First-principles data

kesterite copper zinc germanium sulfide (I-4), -3% [110] uniaxial strain, lateral dimensions fixed / HSE06 / computed smallest direct gap: 2.064 eV / median photon energy hν for optical transitions: 6.495 eV; vs expt.: unstrained Cu2ZnGeS4 (I-4): band gap = 2.11 eV (10 K, optical transmission)
BiNbO<sub>4</sub> (Cmc2<sub>1</sub>), +1% strain applied along the [010] axis / HSE06 / computed smallest direct gap: 3.930 eV; vs expt.: unstrained BiNbO4 (P-1): band gap = 3.36 eV (powder, diffuse reflectance)